First-principles data

ZrMoC2 [P63/mmc] by r2SCAN+SOC → density of states within about 0.2 eV of the Fermi level 0.033 states/eV per atom
Ta2V3 [Fmmm], at 12 GPa by DFT (r2SCAN) → density of states within about 0.2 eV of the Fermi level 1.217 states/eV per atom
NbW2S4 [C2/m] by optB88-vdW → density of states within about 0.2 eV of the Fermi level 0.481 states/eV per atom
FeAu3 [Pmmn] by r2SCAN-L → density of states within about 0.2 eV of the Fermi level 0.641 states/eV per atom, spin polarisation near the Fermi level -53.30 %, largest spin moment on one atom 3.125 μB; vs observed: FeAu3 (alloy, Fm-3m): ordered moment 3 μB (for Fe, SQUID magnetometry)
MnCr2CuN [P4/mmm] by PBEsol+SOC (remark: doubtful) → density of states within about 0.2 eV of the Fermi level 1.056 states/eV per atom, largest spin moment on one atom 2.979 μB, largest orbital moment on one atom, in size 0.005 μB
Zr2CuGe [P4/mmm], lattice fixed to that of Ti2CuGe by rSCAN → density of states within about 0.2 eV of the Fermi level 0.614 states/eV per atom
Sc2TiAlO [P4/mmm] by TM → density of states within about 0.2 eV of the Fermi level 0.719 states/eV per atom
Hf4CuGeC2 [P-6m2] by r2SCAN+SOC (remark: doubtful: the average over energy may be far from the value at the Fermi level itself, and can even change the other way) → density of states within about 0.2 eV of the Fermi level 0.426 states/eV per atom
YAuZnAl2 [I4mm], on the lattice of YCuZnAl2 by r2SCAN+SOC → density of states within about 0.2 eV of the Fermi level 0.324 states/eV per atom
HfCuSn [P63mc], +1% [1-100] uniaxial strain by r2SCAN+SOC → density of states within about 0.2 eV of the Fermi level 0.347 states/eV per atom
Sn2MoS3Te3 [P3m1] by optB88-vdW → density of states within about 0.2 eV of the Fermi level 0.621 states/eV per atom
ScZrN2 [P4/mmm], -0.5% [110] uniaxial strain by HISS → density of states within about 0.2 eV of the Fermi level 0.174 states/eV per atom, mean Fermi velocity 10.94 10⁵ m/s, energy relative to the unstrained cell 0.379 meV/atom, uniaxial stress, positive in tension -2.425 GPa
Ba3Ca [Fm-3m] by DFT-PBEsol → density of states within about 0.2 eV of the Fermi level 1.671 states/eV per atom, mean Fermi velocity 2.220 10⁵ m/s, Drude plasma energy (mean over directions) 2.403 eV, resistivity times mean free path, ρλ (mean over directions) 23.32 10⁻¹⁶ Ω m², Drude plasma energy (in the basal plane) 2.368 eV, Drude plasma energy (along c) 2.384 eV
β-ZrSi, (010) in-plane biaxial strain of +1% by HISS → density of states within about 0.2 eV of the Fermi level 0.209 states/eV per atom, energy relative to the unstrained cell 3.996 meV/atom, mean in-plane stress, positive in tension 3.602 GPa
Y3Mg2Al [P4/mmm] by WC → density of states within about 0.2 eV of the Fermi level 0.978 states/eV per atom
Hf3Te5Se [R3] by r2SCAN+rVV10 → density of states within about 0.2 eV of the Fermi level 0.105 states/eV per atom, shear modulus (Hill average) 20.75 GPa, Young's modulus (Hill average) 49.84 GPa, elastic constant C11 88.17 GPa, elastic constant C12 16.78 GPa, elastic constant C13 8.71 GPa
Mg2Cd3Te5 [R-3m] by optB88-vdW → density of states within about 0.2 eV of the Fermi level 0.347 states/eV per atom
Mg3TiAg4 [P4/mmm] by WC → density of states within about 0.2 eV of the Fermi level 0.629 states/eV per atom
Ba2Sb [Fm-3m] by hybrid DFT (HSE06) → density of states within about 0.2 eV of the Fermi level 0.532 states/eV per atom, mean Fermi velocity 4.699 10⁵ m/s, shear modulus (Hill average) 10.84 GPa, Young's modulus (Hill average) 28.42 GPa, elastic constant C11 48.23 GPa, elastic constant C12 13.50 GPa
Pd2AuSbSn [P3m1] by SCAN → density of states within about 0.2 eV of the Fermi level 0.374 states/eV per atom
BiIn2SbTe6 [Cm] by rev-vdW-DF2 → density of states within about 0.2 eV of the Fermi level 0.122 states/eV per atom
Nb2Pd [I4/mcm], lattice fixed to that of Nb2Ni by hybrid DFT (HSE06) → density of states within about 0.2 eV of the Fermi level 0.841 states/eV per atom
BaMgAl [I4/mmm], +1% [110] uniaxial strain by hybrid DFT (HSE06) → density of states within about 0.2 eV of the Fermi level 0.568 states/eV per atom, energy relative to the unstrained cell 0.519 meV/atom, uniaxial stress, positive in tension 0.439 GPa
TiNbAu [P4/nmm] by DFT (r2SCAN) → density of states within about 0.2 eV of the Fermi level 0.866 states/eV per atom
SnTi2Te6 [C2/m] by revTPSS (remark: doubtful) → density of states within about 0.2 eV of the Fermi level 0.460 states/eV per atom
NbIrCuAl [F-43m] by DFT-PBEsol → density of states within about 0.2 eV of the Fermi level 0.238 states/eV per atom, mean Fermi velocity 1.760 10⁵ m/s
full-Heusler Co2MnGa by optB86b-vdW → density of states within about 0.2 eV of the Fermi level 0.578 states/eV per atom, mean Fermi velocity 1.852 10⁵ m/s, spin polarisation near the Fermi level 74.08 %, largest spin moment on one atom 2.684 μB; vs observed: ordered moment 3 μB (L21, for Mn)
NbN [Pm-3m] by DFT (r2SCAN) → density of states within about 0.2 eV of the Fermi level 0.795 states/eV per atom
Ti4SiSn [C2/m], lattice fixed to that of Ti4AlSn by r2SCAN-L → density of states within about 0.2 eV of the Fermi level 0.865 states/eV per atom
WNi3Cd2 [P4/mmm] by hybrid DFT (HSE06) → density of states within about 0.2 eV of the Fermi level 0.437 states/eV per atom
SrCaLa4In2N2 [I4/mmm] by optB86b-vdW → density of states within about 0.2 eV of the Fermi level 0.531 states/eV per atom
BaMn2Sb2 [I4/mmm], +3% [100] uniaxial strain by hybrid DFT (HSE06) (remark: not the ground state) → density of states within about 0.2 eV of the Fermi level 0.140 states/eV per atom, spin polarisation near the Fermi level -28.04 %, largest spin moment on one atom 4.643 μB; vs observed: unstrained BaMn2Sb2 (tetragonal ThCr2Si2-type, I4/mmm): ordered moment 3.83 μB (single crystal, for Mn, 6 K, single-crystal neutron diffraction)